First-principles data

Compound & Symmetry & System & Functional & Remark & Result & experiment \\
\hline
Hg2 Mg4 Se3 Te3 & P3m1 & - & GGA-PBEsol & - & ρ_calc 5.113 g/cm³; ⟨dNN⟩ 2.653 angstrom; a-axis lattice constant 4.430 angstrom; c 21.37 angstrom; ⟨dNN⟩ (Mg site, 4-fold coordination) 2.678 angstrom & - \\
ordered In0.5Ga0.5N & R3m & - & GGA-PBE & - & ρ_calc 6.332 g/cm³; ⟨dNN⟩ 2.018 angstrom; a-axis lattice constant 3.396 angstrom; c 16.75 angstrom; ⟨dNN⟩ (N site, 4-fold coordination) 2.086 angstrom & - \\
3C-silver & - & - & GGA-PBEsol & - & ρ_calc 10.77 g/cm³; ⟨dNN⟩ 2.865 angstrom; a-axis lattice constant 4.052 angstrom; ⟨dNN⟩ (Ag site, 12-fold coordination) 2.865 angstrom & density 10.5 g/cm³ (bulk), a = 4.08 Å (cubic, 300 K) \\
Mo1 N2 Ti1 & P-3m1 & P-3m1-type order, 62% pairs of dissimilar atoms & GGA-PBEsol & - & ρ_calc 7.426 g/cm³; ⟨dNN⟩ 2.129 angstrom; a-axis lattice constant 5.660 angstrom; c 5.540 angstrom & - \\
Au1 Gd1 Sb2 & P4/nmm & - & GGA-PBEsol & - & ρ_calc 10.56 g/cm³; ⟨dNN⟩ 2.985 angstrom; a-axis lattice constant 4.363 angstrom; c 9.877 angstrom; ⟨dNN⟩ (Gd site, 12-fold coordination) 3.248 angstrom & - \\
Al2 O6 Pb1 Zr1 & R32 & - & r²SCAN & - & ρ_calc 7.122 g/cm³; ⟨dNN⟩ 1.972 angstrom; a-axis lattice constant 5.296 angstrom; c 12.91 angstrom; ⟨dNN⟩ (Zr site, 3-fold coordination) 2.072 angstrom & - \\
La3 O9 Sc1 Ti2 & P4/mmm & - & GGA-PBEsol & - & ρ_calc 6.320 g/cm³; ⟨dNN⟩ 2.123 angstrom; a-axis lattice constant 3.943 angstrom; c 11.85 angstrom; ⟨dNN⟩ (Sc site, 6-fold coordination) 1.995 angstrom & - \\
S1 Se1 Sn1 Zn1 & P4/mmm & - & r²SCAN & - & ρ_calc 5.660 g/cm³; ⟨dNN⟩ 2.757 angstrom; a-axis lattice constant 3.899 angstrom; c 5.696 angstrom; ⟨dNN⟩ (Sn site, 6-fold coordination) 2.787 angstrom & - \\
AlB2-type calcium disilicide & P6/mmm & - & r²SCAN & - & ρ_calc 2.619 g/cm³; ⟨dNN⟩ 2.613 angstrom; a-axis lattice constant 4.036 angstrom; c 4.325 angstrom; minimum Ca–neighbor distance d_min 3.179 angstrom & CaSi2 (C12, R-3m): density 2.5 g/cm³ \\
Cu1 F6 K2 W1 & Fm-3m & - & GGA-PBEsol & - & ρ_calc 4.867 g/cm³; ⟨dNN⟩ 2.255 angstrom; a-axis lattice constant 8.434 angstrom; ⟨dNN⟩ (Cu site, 6-fold coordination) 2.154 angstrom & - \\
GaInSb2 & P3m1 & - & GGA-PBE & - & ρ_calc 5.343 g/cm³; ⟨dNN⟩ 2.745 angstrom; a-axis lattice constant 4.532 angstrom; c 7.481 angstrom; ⟨dNN⟩ (In site, 4-fold coordination) 2.835 angstrom & - \\
Mg2 Pb2 Zn1 & P2/c & - & GGA-PBEsol & - & ρ_calc 7.009 g/cm³; ⟨dNN⟩ 2.821 angstrom; a-axis lattice constant 6.460 angstrom; length of lattice vector b 6.219 angstrom; c 6.950 angstrom; conventional unit cell angle β 116.3 degrees & - \\
ordered InSb0.25P0.75 & P-43m & +2.4% biaxial strain parallel to (001) & LDA & - & ρ_calc 5.104 g/cm³; ⟨dNN⟩ 2.592 angstrom; minimum distance from Sb to its nearest neighbors 2.737 angstrom; longest Sb–neighbour distance in the first coordination sphere 2.737 angstrom; strain perpendicular to the (001) plane -2.769 % & - \\
Cd1 Hf1 In2 O6 & P-6m2 & - & GGA-PBE & - & ρ_calc 7.107 g/cm³; ⟨dNN⟩ 2.091 angstrom; a-axis lattice constant 3.565 angstrom; c 13.09 angstrom; ⟨dNN⟩ (Cd site, 5-fold coordination) 2.244 angstrom & - \\
Pb2HfZrO6 & I4mm & - & GGA-PBEsol & - & ρ_calc 9.086 g/cm³; ⟨dNN⟩ 2.132 angstrom; a-axis lattice constant 5.814 angstrom; c 8.436 angstrom; ⟨dNN⟩ (Zr site, 6-fold coordination) 2.090 angstrom & - \\
CdSi2 & R-3m & - & GGA-PBEsol & - & ρ_calc 4.675 g/cm³; ⟨dNN⟩ 2.557 angstrom; a-axis lattice constant 3.733 angstrom; c 14.89 angstrom; ⟨dNN⟩ (Cd site, 8-fold coordination) 2.943 angstrom & - \\
Al1 Si1 Y1 & Cmcm & - & GGA-PBEsol & - & ρ_calc 4.157 g/cm³; ⟨dNN⟩ 2.726 angstrom; a-axis lattice constant 3.980 angstrom; length of lattice vector b 10.19 angstrom; c 5.672 angstrom; ⟨dNN⟩ (Si site, 9-fold coordination) 2.817 angstrom & a = 3.995, b = 10.298, c = 5.708 Å (diffraction, on the paper's own axes) \\
bixbyite aluminum oxide & - & - & GGA-PBE & - & ρ_calc 3.744 g/cm³; ⟨dNN⟩ 1.876 angstrom; a-axis lattice constant 8.978 angstrom; ⟨dNN⟩ (Al site, 6-fold coordination) 1.935 angstrom & Al2O3 (phase not stated): density 3.98 g/cm³ (single crystal, whisker) \\
MnFePd6 & P4/mmm & - & GGA-PBE & - & ρ_calc 10.47 g/cm³; ⟨dNN⟩ 2.743 angstrom; a-axis lattice constant 5.515 angstrom; c 3.907 angstrom; ⟨dNN⟩ (Pd site, 12-fold coordination) 2.759 angstrom & - \\
Al2 N1 P1 & Ima2 & - & r²SCAN & - & ρ_calc 2.741 g/cm³; ⟨dNN⟩ 2.034 angstrom; a-axis lattice constant 6.931 angstrom; length of lattice vector b 6.996 angstrom; c 9.888 angstrom & - \\
ordered In0.5Al0.5N & P3m1 & - & GGA-PBE & - & ρ_calc 5.318 g/cm³; ⟨dNN⟩ 1.967 angstrom; a-axis lattice constant 3.336 angstrom; c 5.500 angstrom; ⟨dNN⟩ (In site, 4-fold coordination) 2.137 angstrom & - \\
cementite-type nickel carbide & - & - & LDA & doubtful & ρ_calc 8.962 g/cm³; a-axis lattice constant 4.840 angstrom; length of lattice vector b 6.596 angstrom; c 4.367 angstrom & Ni3C (R-3c): density 7.97 g/cm³ \\
AlCu & R-3m & - & GGA-PBE & - & ρ_calc 5.447 g/cm³; ⟨dNN⟩ 2.610 angstrom; a-axis lattice constant 2.784 angstrom; c 12.34 angstrom; minimum Cu–neighbor distance d_min 2.610 angstrom & AlCu (η, C2/m): density 5.31 g/cm³ \\
antifluorite sodium selenide & - & -1% biaxial strain parallel to (110) & GGA-PBEsol & - & ρ_calc 2.721 g/cm³; ⟨dNN⟩ 2.904 angstrom; minimum distance from Na to its nearest neighbors 2.904 angstrom; longest Na–neighbour distance in the first coordination sphere 2.926 angstrom; strain perpendicular to the (110) plane 0.666 % & unstrained Na2Se (Fm-3m): density 2.6 g/cm³ \\